Computed values

| Formula | Space group | System | Functional | Remark | Formation energy from the elements [eV per atom] | lab value |
|---|---|---|---|---|---|---|
| Ge2TeSe | - | nanosheet | SCAN | doubtful: it includes the strain energy of another functional's geometry | -0.02 | - |
| TaWO4 | Cmmm, no. 65 | - | LDA | - | -2.62 | - |
| Y4Bi3Sb | Pm-3m, no. 221 | - | AM05 | doubtful: it includes the strain energy of another functional's geometry | -0.96 | - |
| Ga2AlBP4 | Cm, no. 8 | - | GGA-PBEsol | - | -0.32 | - |
| SrPbHfTiO6 | Pmmm | - | GGA-PBEsol | - | -2.86 | - |
| LaScTaNbO8 | Cm, no. 8 | - | r²SCAN | doubtful: it includes the strain energy of another functional's geometry | -3.34 | - |
| beta-Si3N4 | - | - | r²SCAN | doubtful: it includes the strain energy of another functional's geometry | -1.33 | formation enthalpy = -828 kJ/mol (powder, 298.15 K, fluorine combustion calorimetry) |
| NbWGeSi3 | Amm2, no. 38 | - | MACE-MPA-0 (machine-learned potential) | - | -0.34 | - |
| Si3Ge2Sn | Imm2 | - | PW91 | doubtful: it includes the strain energy of another functional's geometry | 0.10 | - |
| Hf3VN4 | Cmmm, no. 65 | - | r²SCAN | doubtful: it includes the strain energy of another functional's geometry | -1.74 | - |
| TiTa2N3 | I4/mmm | - | vdW-DF-cx | doubtful: it includes the strain energy of another functional's geometry | -1.62 | - |
| Ge2BiSbTe5 | Cm, no. 8 | - | LAK | doubtful: it includes the strain energy of another functional's geometry | 0.07 | - |